DFT results

With r2SCAN, we obtain for Na5PrW4O16 [No. 10] (remark: 4f moments left out) a net moment of 0.00 μB per atom. Calculations on TiAu2Zn [No. 123] (NM calculation) with r2SCAN yield an energy of formation of -0.24 eV per atom. With HSE06, we obtain for Na2SnGeBr6 [No. 146] a computed least direct gap of 3.16 eV. Calculations on MgCd2MnTe4 [No. 121] with HSE06 yield a computed band gap of 2.32 eV. With r2SCAN, we obtain for YGaGe [No. 156] a net moment of 0.00 μB per atom. With HSE06, we obtain for CaSnN2 [No. 194] a computed least direct gap of 2.67 eV. In the lab, CaSnN2 (R-3m) shows a band gap of 2.3 eV (UV-vis diffuse reflectance). Calculations on caesium octahydrotriborate (CsB3H8) [No. 42] with r2SCAN yield a volume of 12.0 Å³ per atom. In experiments on CsB3H8 (Ama2), the volume is 11.91 Å³/atom (diffraction). Calculations on T2-Ta5SiB2 [No. 140] with r2SCAN, from the optical spectrum yield a plasma energy of the free electrons of 3.59 eV.